crystal & space group & theory & calculated fundamental gap including spin–orbit effects [eV] & experimental value \\
\hline
PtVS2 & P63/mmc & HSE06 & 0.00 & - \\
HfPdAl & P-62c & r2SCAN & 0.00 & - \\
PtCuAu & Cmcm & r2SCAN & 0.00 & - \\
ScSnTe3 & P2_1/m & r2SCAN+rVV10 & 0.00 & - \\
Fr2InCl4 & I4/mmm & r2SCAN+rVV10 & 0.00 & - \\
TiNiSi-type TiPtGe & - & HSE06 & 0.00 & - \\
TaRh4Al5 & P4/mmm & r2SCAN & 0.00 & - \\
HfRhPt6 & P4/mmm & r2SCAN & 0.00 & - \\
Pb2BiI & R-3m & HSE06 & 0.00 & - \\
TiTaNi3 & C2/m & r2SCAN & 0.00 & - \\
Sr4ZrTi3O12 & P4/mmm & HSE06 & 3.30 & - \\
LiHf2Al9 & P4/mmm & r2SCAN & 0.00 & - \\
CaMgAu6 & Pmm2 & r2SCAN & 0.00 & - \\
La7Ir3 & P63mc & r2SCAN & 0.00 & band gap 0 eV (a metal, no gap) \\
HfPt6Cu5 & Cmmm & r2SCAN & 0.00 & - \\
SrNi2Sb2 & I4/mmm & HSE06 & 0.00 & - \\